Simulation summary

Within TPSSh, the As_Se defect (4-fold site) in monoclinic LaSe2 (#12) (site fraction 1/20) (remark: doubtful) is found to have a calculated largest gap near E_F of 0.662 eV and a calculated HOMO-LUMO gap of 0.662 eV. As measured, LaSe2 (P21/c) has a band gap of 1.06 eV (film, optical transmission).
Within MN12-SX, the Ar_i^{0} defect in rhombohedral Ba3FeO4 (#167) (supercell of 32 atoms) is found to have a calculated largest gap near E_F of 2.031 eV, a calculated HOMO-LUMO gap of 2.031 eV, a net spin magnetic moment per cell of 16 Bohr magnetons and a maximum local spin moment of 3.629 Bohr magnetons.
hexagonal Ga3Mg2Pd(10-10) surface (#194) (4.5 Å slab) was studied in HSE06 (remark: doubtful), where its E_vac − E_F equals 3.88 eV.
orthorhombic AgCl2Cs(001) surface (#63) (8.3 Å slab) was studied in r2SCAN, where its calculated bandgap energy equals 3.29 eV. In the lab, bulk AgCl2Cs (Cmcm) shows an optical gap of 4.17 eV (powder, UV-vis spectrum).
Within PBEsol, the Be_Co defect in L12-ordered CoPt3 (site fraction 1/8) is found to have a ΔE_sub of -0.91 eV.
Within PBEsol, the Va_Mn^{0} defect (next to 12 Mn) in cubic FeMn7 (#225) (32-atom supercell, Fe-rich conditions) is found to have a ΔE_f of 2.52 eV.
A neutral S interstitial in Na2In2SiS6 (Cc) (44-atom cell) was studied in rev-vdW-DF2, where its calculated largest gap near E_F equals 1.618 eV and its calculated HOMO-LUMO gap equals 1.618 eV. Experiment gives undoped Na2In2SiS6 (monoclinic, Cc) a band gap of 3.27 eV.
tetragonal Ca9In4(101) surface (#87) (14.7 Å slab) was studied in LDA, where its E_vac − E_F equals 2.57 eV.
Within PBEsol, a neutral Al-on-Cr antisite in Nb2Cr3Al (R-3m) (24-atom cell) is found to have a density of states within about 0.4 eV of the Fermi energy of 0.724 states/eV per atom.
monoclinic Ge4LaPd10Sc (#12) was studied in r2SCAN, where its density of states within about 0.4 eV of the Fermi energy equals 0.444 states/eV per atom and its mixing enthalpy with respect to Immm ScPd5Ge2 and Immm LaPd5Ge2 equals 3.102 meV per atom.
The O_F defect (site 1 of 3) in monoclinic BF5Ni (#15) (site fraction 1/20) was studied in RS-DDH (remark: not the ground state), where its calculated largest gap near E_F equals 5.772 eV, its calculated HOMO-LUMO gap equals 5.772 eV, its net spin magnetic moment per cell equals 9 Bohr magnetons and its maximum local spin moment equals 1.827 Bohr magnetons.
Zn2Ge3O8 (C2/m) was studied in MACE-MPA-0 (machine-learned potential), where its incompressibility equals 137 GPa.
The (100) surface of Cd2HgTe3 (Pmn21) (9.2 Å film) was studied in HSE06, where its average distance from each atom to its closest neighbor equals 2.782 angstrom, its film thickness (nucleus to nucleus) equals 7.475 angstrom and its smallest interatomic separation equals 2.767 angstrom.
The Cd_Zn defect (site 2 of 3) in orthorhombic AuSn3Sr2Zn4 (#21) (site fraction 1/12) was studied in PBEsol, where its density of states within about 0.4 eV of the Fermi energy equals 0.320 states/eV per atom.
The Va_Sb^{0} defect (site 1 of 3) in tetragonal Ca2MgPd3Sb4 (#115) (supercell of 30 atoms) was studied in HSE06, where its density of states within about 0.4 eV of the Fermi energy equals 0.312 states/eV per atom.
The La_Y defect in tetragonal ScSe4Y4 (#87) (site fraction 1/16) was studied in PBEsol, where its density of states within about 0.4 eV of the Fermi energy equals 0.625 states/eV per atom.
The (100) surface of MnPtCu2 (I4/mmm) (5.5 Å film) was studied in r2SCAN, where its surface energy γ equals 1.86 J/m^2.
Within LDA, the Pt_Al defect (site 1 of 2) in D022 Al3V (#139) (site fraction 1/27) is found to have a density of states within about 0.4 eV of the Fermi energy of 0.467 states/eV per atom.
Within HSE06, monoclinic Ca2Fe2Ge2N(010) surface (#12) (5.9 Å slab) (remark: doubtful: it includes the strain energy of another functional's geometry) is found to have a surface energy γ of 0.37 J/m^2.
Within HSE06, the (100) surface of beta-MoB (Cmcm) (6.3 Å film) (remark: doubtful: it includes the strain energy of another functional's geometry) is found to have a surface energy γ of 4.10 J/m^2.
orthorhombic H6PtSr2(110) surface (#64) (10.3 Å slab) was studied in HSE06, where its calculated minimum direct band gap equals 2.869 eV.
Within r2SCAN, tetragonal CdSSe4Zn4(100) surface (#119) (6.0 Å slab) is found to have an ionization energy of 5.73 eV.
tetragonal AgIn2PSe2(100) surface (#119) (4.2 Å slab) was studied in PBEsol, where its ionization energy equals 4.58 eV.
The Br_S defect (6-fold site) in rhombohedral PbS2Sn (#160) (site fraction 1/14) was studied in HSE06, where its calculated largest gap near E_F equals 0.503 eV and its calculated HOMO-LUMO gap equals 0.000 eV. In experiments on undoped PbS2Sn (Pnma), the optical gap is 1.05 eV.
P substituting for N (3-fold site) in Th3N4 (R-3m) (3.57% P) was studied in HSE06, where its calculated largest gap near E_F equals 2.379 eV and its calculated HOMO-LUMO gap equals 2.379 eV. Measurements on undoped Th3N4 (R-3m) find a band gap of 1.7 eV.
orthorhombic As2Ga2In5P5 (#44) was studied in LAK, where its calculated largest gap near E_F equals 1.227 eV and its calculated HOMO-LUMO gap equals 1.227 eV.
B substituting for Si in wadsleyite (Mg2SiO4) (Imma) (1 in 4) was studied in PBEsol, where its net spin magnetic moment per cell equals 1 Bohr magnetons and its maximum local spin moment equals 0.288 Bohr magnetons.
orthorhombic Ag2HgI2S(100) surface (#36) (13.6 Å slab) was studied in PBEsol, where its ionization energy equals 5.62 eV.
Within PBEsol+D3, BaSrMgS2I2 (I4mm) is found to have an incompressibility of 44 GPa.
ZnAl4As4Se (R3m) was studied in r2SCAN, where its hole effective mass (harmonic mean over directions) equals 0.335 m₀.
Within PBEsol+DMFT, Rh substituting for Ir in CrFe4Ir (F-43m) (1 in 4) is found to have a max. long-lived d moment (PM state) of 3.635 Bohr magnetons and a maximum instantaneous local moment of a d shell of 3.877 Bohr magnetons.
Within r2SCAN, the Sr_Sb^{0} defect in monoclinic InO6SbSr2 (#14) (supercell of 40 atoms) is found to have a net spin magnetic moment per cell of 3 Bohr magnetons and a maximum local spin moment of 0.360 Bohr magnetons.